Simulation summary

Crystal	Space group	Case	Theory	Calculated electronic band gap [eV]	experimental value
BiSbSeTe<sub>2</sub>	No. 160	free-standing 2D crystal, layer count 1	LDA	0.67	-
(10-10) hexagonal indium(III) nitride surface	-	9.2 Å slab	LDA	0.45	bulk InN (P63mc): band gap 0.7 eV (300 K, direct)
4H-tin(IV) sulfide	-	-	LDA	0.88	band gap 2.22 eV (4-layer polytype, optical absorption)
Ni<sub>2</sub>RbCsCl<sub>6</sub>	No. 187	-	HSE	4.08	-